* HfSe2Cl2 (space group P-1): r2SCAN+D3(BJ) volume 25 Å³ per atom
* orthorhombic IrAgNiCo (space group Pmm2), [010] axis strained uniaxially by +1%: SevenNet-l3i5 (machine-learned potential) volume 14 Å³ per atom
* rhombohedral AlAgS2 (space group R-3m), [1-100] axis strained uniaxially by -1.2%: DFT-PBEsol volume 19 Å³ per atom [experimental value: unstrained AlAgS2 (P3m1): volume 18.14 Å³/atom (diffraction)]
* TaRu3Si2 (space group P4/mmm): HISS volume 13 Å³ per atom
* tetragonal Zn2PdZr3 (space group P4/mmm): DFT-r2SCAN volume 18 Å³ per atom
* monoclinic OsRb2O2F4 (space group C2/m): SevenNet-l3i5 (machine-learned potential) volume 17 Å³ per atom
* orthorhombic Ni2Sc2Ge (space group Immm), +2% biaxial strain parallel to (010): DFT-HSE06 volume 16 Å³ per atom
* trigonal Cu8Ni3Co (space group P-3m1): PET-OMat-S (machine-learned potential) volume 11 Å³ per atom
* rhombohedral CrBiO3 (space group R-3c): PBE0 (remark: not the ground state) volume 11 Å³ per atom [experimental value: CrBiO3 (C2/c): volume 11.77 Å³/atom (50 K, diffraction)]
* tetragonal SnSrK2Te4 (space group I-42m): DFT-r2SCAN volume 37 Å³ per atom
* monoclinic Ba4AsSe2Cl (space group P2/m): DFT (LDA) volume 34 Å³ per atom
* zinc-blende AlAs (space group F-43m), -1% biaxial strain in the (111) plane: PBEsol+D4 volume 22 Å³ per atom [experimental value: unstrained AlAs (F-43m): volume 22.67 Å³/atom (diffraction)]